When ordered Hf0.5Zr0.5O2 (P-4m2, No. 115) is calculated with SCAN, the calculated band gap is 4.85 eV. When 1T-TiSe2 (under biaxial strain of -2% in the (0001) plane) is calculated with r²SCAN, the calculated band gap is 0.00 eV. In the lab, unstrained TiSe2 (1T, normal state (1x1x1), P-3m1) shows a band gap of 0.08 eV (300 K, ARPES). When tetradymite-type Sb2SeTe2 (under biaxial strain of +0.75% in the (0001) plane) is calculated with r2SCAN+D3(BJ), the calculated band gap is 0.00 eV. Experimentally, unstrained Sb2SeTe2 (R-3m) has a band gap of 0.34 eV (296 K, optical transmission). When Rb4HCl3 (I4/mmm, No. 139) is calculated with HSE06, the calculated band gap is 4.54 eV. When NaScN2I2 (P4/mbm) is calculated with optB88-vdW, the calculated band gap is 0.00 eV. We ran PBEsol on BaSb2 (P2_1/m, No. 11) (+3% biaxial strain parallel to (001), zero out-of-plane strain) and found that its calculated band gap is 0.00 eV. When CoAu6Si (P4/mmm, No. 123) (with the lattice vectors of CoPd6Si) is calculated with PBE, the calculated band gap is 0.00 eV. When Al6PAs5 (P3m1, No. 156) is calculated with HSE06@PBE, the calculated band gap is 2.02 eV. We ran HSE06@PBE on ordered In0.5Ga0.5S0.5Se0.5 (P-6m2, No. 187) (uniaxially strained by -1% along [1-100]) and found that its calculated band gap is 1.37 eV. We ran HSE06 on ZrSnS2Se2 (Pm, No. 6) (under biaxial strain of +2.4% in the (100) plane) and found that its calculated band gap is 0.00 eV. We ran SCAN on SrInP (P-6m2, No. 187) and found that its calculated band gap is 0.00 eV. We ran r²SCAN on Ca2AsCl (P3m1, No. 156) (under biaxial strain of +1.5% in the (0001) plane) and found that its calculated band gap is 2.19 eV.